DFT results

Q: What does PBEsol give for WZr2SnS8 (C2/m)?
A: The theoretical bandgap is 0.00 eV.

Q: What does HSE06 give for Hg₅S₇SeZn₃ (#156)?
A: The theoretical bandgap is 0.41 eV.

Task: estimate the PBE result for GeSc₂Si (#38) (+0.5% equibiaxial strain in (001)).
Answer: theoretical bandgap 0.00 eV

Q: What does PBEsol give for AsIn₂SbSc₄ (#123)?
A: The theoretical bandgap is 0.00 eV.

Task: estimate the HSE06+D3(BJ) result for Al₃As₃In₂P₂ (#160) (pressurized to 8 GPa).
Answer: theoretical bandgap 1.27 eV

Q: What does HSE06@PBE give for AlO₆Y₃ (#8) (+1.2% equibiaxial strain in (001))?
A: The theoretical bandgap is 5.39 eV.

Q: What does HSE06@PBE give for AlB7N8 (Cm) (at 2 GPa)?
A: The theoretical bandgap is 3.38 eV.

Q: What does r2SCAN give for Pb2Ge5Si5 (P3m1) (+0.8% biaxial strain in the (0001) plane)?
A: The theoretical bandgap is 0.00 eV.

Task: estimate the LDA result for a two-dimensional (2D) nanosheet of CaCl₂ (calcium dichloride).
Answer: theoretical bandgap 5.55 eV

Task: estimate the HSE06@PBE result for BaO₆PbZr₂ (#25) (+3% equibiaxial strain in (010)).
Answer: theoretical bandgap 4.91 eV

Task: estimate the HSE06@PBE result for F₃Li₂Na (#164).
Answer: theoretical bandgap 9.67 eV

When WO3 (hexagonal, P6/mmm) is measured, the band gap is 2.74 eV (nanostructure, UV-vis diffuse reflectance).
Q: What does HSE06@PBE give for hexagonal WO3 (P6/mmm) (+1% uniaxial strain along [11-20])?
A: The theoretical bandgap is 2.16 eV.

Task: estimate the PBEsol result for La2ScAlO6 (P-6m2) (on the lattice of Y2ScAlO6).
Answer: theoretical bandgap 3.18 eV

Q: What does PBE give for S₄TiZr (#65)?
A: The theoretical bandgap is 0.00 eV.

Measurements on unstrained MgF2 (P42/mnm) find a band gap of 12.2 eV.
Task: estimate the GW (G₀W₀@PBE) result for rutile-type magnesium difluoride (-2% equibiaxial strain in (001)).
Answer: theoretical bandgap 11.30 eV

Measurements on CuBiSeCl2 (Pnma) find a band gap of 1.33 eV (powder, 300 K, diffuse reflectance).
Q: What does r2SCAN+D4 give for CuBiSeCl2 (Cmcm)?
A: The theoretical bandgap is 0.87 eV.

Q: What does vdW-DF2 give for S₃Se₂Sn₄Te₃ (#6)?
A: The theoretical bandgap is 0.00 eV.

Experiment gives BN (P63/mmc) a band gap of 6.4 eV (hexagonal, approximate).
Q: What does LDA give for hexagonal boron nitride?
A: The theoretical bandgap is 3.38 eV.

Q: What does PBEsol give for Ag₃Cu₂NiSn₂ (#25) (-2.25% equibiaxial strain in (001))?
A: The theoretical bandgap is 0.00 eV.

Task: estimate the PBE0@PBE result for AlIn₃N₄ (#6) (+1.5% biaxial (100) strain at constant perpendicular cell length).
Answer: theoretical bandgap 1.88 eV

Q: What does HSE06@PBE give for C₆Si₅Sn (#156) (-1.2% equibiaxial strain in (0001))?
A: The theoretical bandgap is 1.65 eV.

Experimentally, unstrained CaAl2Si2 (CaAl2Si2 type, P-3m1) has a band gap of 0 eV (a metal, no gap).
Q: What does r2SCAN give for CaAl2Si2 (P-3m1) (+1% biaxial strain in the (0001) plane)?
A: The theoretical bandgap is 0.00 eV.

Task: estimate the optB88-vdW result for B₃CTi₄ (#6) (+2.4% equibiaxial strain in (001)).
Answer: theoretical bandgap 0.00 eV

Q: What does LDA give for cubic perovskite caesium manganese fluoride (remark: not the ground state)?
A: The theoretical bandgap is 1.89 eV.